Calculated properties

crystal, space group, system, lab value, functional, remark, total (electronic + ionic) dielectric constant
antifluorite beryllium carbide, -, +0.8% biaxial strain parallel to (110), -, PBEsol, -, 14.8
silicon (Si), -, P = 1.5 GPa, Si (Fd-3m) at ambient pressure: static permittivity 11.8 (298 K), LDA, -, 13.2
Li3N, P6/mmm, -0.5% uniaxial strain along [0001], "unstrained Li3N (P6/mmm): static permittivity 6 (along c, infrared reflectivity)", PBEsol, -, 11.1
trigonal Ga2AlN3, #156, -1.5% axial strain in the [11-20] direction, -, LDA, -, 9.2
rutile germanium dioxide, -, "uniaxial strain ∥ [001]: -3.6%, transverse dimensions constant", "unstrained GeO2 (P42/mnm): static permittivity 14.5 (single crystal, in the basal plane, infrared reflectance)", PBEsol, -, 13.1
trigonal tin dioxide (SnO2), #154, -, "SnO2 (cassiterite, P42/mnm): static permittivity 14 (natural mineral, dielectric-liquid separation method)", PBE, -, 7.6
defect chalcopyrite zinc gallium selenide, -, -, -, PBE, -, 11.1
cubic Mg4ZrN4, #215, "(001) biaxial strain, ε_∥ = +1.5%, ε_⊥ = 0", -, PBE, -, 13.1
trigonal BeCdSeTe, #156, -, -, PBEsol, doubtful, 9.6
monoclinic TiSi2O6, #5, "(100) biaxial strain, ε_∥ = +2%, ε_⊥ = 0", -, PBEsol, -, 5.5
cubic rubidium hydride (RbH), #225, same cell size and shape as KH, -, PBEsol, -, 6.7
trigonal InAl5As6, #156, applied [1-100]–[11-20] shear of +3.6%, -, PBEsol, doubtful, 12.5